Calculations on a (010) slab of Ag2SnSe3 (space group Cmc21, orthorhombic) (film 11.0 angstroms in thickness) with HSE yield a calculated smallest direct gap of 1.376 eV.

With LDA, we obtain for LiO2Cl (space group P42/ncm, tetragonal) a calculated smallest direct gap of 2.530 eV.

With BLYP, we obtain for a (010) slab of Pb3S2Te (space group C2/c, monoclinic) (film 19.5 angstroms in thickness) a calculated smallest direct gap of 0.406 eV.

With HSE, we obtain for a (001) slab of α-cristobalite GeO2 (film 7.2 angstroms in thickness) a calculated smallest direct gap of 3.972 eV. When bulk GeO2 (rutile, P42/mnm) is measured, the band gap is 4.68 eV (10 K, optical absorption).

With rVV10, we obtain for a sheet of ordered Sn0.5Ge0.5S0.5Te0.5 (space group Pm, monoclinic) (2L) a calculated smallest direct gap of 0.535 eV.

With HSE, we obtain for a (11-20) slab of RbLi2YCl6 (space group R-3, rhombohedral) (film 9.7 angstroms in thickness) a calculated smallest direct gap of 5.954 eV.

Calculations on a (11-20) slab of ordered PbS0.2Te0.8 (space group R-3m, rhombohedral) (film 4.5 angstroms in thickness) with HSE yield a calculated smallest direct gap of 1.777 eV.

With OFR2, we obtain for Ba2OHI (space group C2/m, monoclinic) a calculated smallest direct gap of 3.434 eV.

Calculations on the (100) surface of In4GaP3As2 (space group Imm2) (6.2 Å film) with HSEsol yield a calculated smallest direct gap of 1.306 eV.

With r²SCAN, we obtain for SrSeO4 (space group I41/a, tetragonal) a calculated smallest direct gap of 4.509 eV.

Calculations on the (100) surface of MgAg2TiS4 (space group I-4) (8.5 Å film) with GGA-PBEsol yield a calculated smallest direct gap of 1.197 eV.

Calculations on a (010) slab of BaAgSbSe3 (space group P21/m, monoclinic) (film 8.5 angstroms in thickness) with GGA-PBEsol yield a calculated smallest direct gap of 1.130 eV.